According to r2SCAN, NaLiAs2F12 (space group R-3m) has an electron band mass of 1.07 m₀.
According to PBE, Mn2CoNi (space group P2/m, #10) (remark: not the ground state; doubtful) has a magnetization M of 1.7 μB/atom.
According to Stillinger-Weber (force field), Cd4Zn4STe7 (space group Cm, #8) (-2% equibiaxial strain in (100)) has a strain energy of 6.334 meV atom⁻¹ and a direction-averaged in-plane stress σip (positive for tension) of -1.703 GPa.
Measurements on SnO2 (P42/mnm) find a volume of 11.92 Å³/atom (diffraction). According to PBE, fluorite-type tin(IV) oxide (space group Fm-3m, #225) has a V/N of 11 Å³/atom.
According to PBEsol, Si2VMo2N5 (space group R3m, #160) (-1.5% uniaxial strain parallel to [0001]) has a cell length a of 2.763 Å, a cell parameter along the c axis of 39.26 Å, a density of 7.082 g/cm3, an average nearest-neighbor distance ⟨dNN⟩ of 1.971 Å, a minimum first-shell distance around V of 2.039 Å and a longest V–X distance (X = first-shell neighbor) of 2.202 Å.
According to SevenNet-0 (machine-learned potential), K2TaNbO6 (space group P4/mmm, #123) has a lowest optical-branch frequency at the BZ center (negative for an imaginary mode) of -169.2 cm^-1.
According to EAM (force field), Mg3Al4 (space group C2/m, #12) (remark: doubtful: it relaxed to a cell whose proportions differ from the given one's by over 8%) has a lowest optical-branch frequency at the BZ center (negative for an imaginary mode) of 85.03 cm^-1.
At the PBEsol level, Sc2F3Cl3 (space group P-6m2) (remark: doubtful) shows an average nearest-neighbor distance ⟨dNN⟩ of 2.310 Å, a cell length a of 4.375 Å, a cell parameter along the c axis of 7.360 Å and a ⟨d⟩ from the Sc site to its 5 NNs of 2.411 Å.
According to HSE06@PBE, BaSrF2Cl2 (space group Imma) (-0.5% uniaxial strain along [010]) has a calculated smallest valence-to-conduction band gap at the same k-point of 7.085 eV.
According to PET-OMAD-S+D3(BJ) (machine-learned potential), ScSbSeTe2 (space group P21/m) (-4.5% biaxial strain in the (001) plane) has a strain energy of 26.14 meV atom⁻¹ and a direction-averaged in-plane stress σip (positive for tension) of -3.636 GPa.
At the SevenNet-0 (machine-learned potential) level, ZrTiN2 (space group R-3m) (-1.2% biaxial strain in the (0001) plane) shows a V/N of 11 Å³/atom.
At the PBEsol level, MgZnO2 (space group Cm) shows an electron band mass of 0.27 m₀.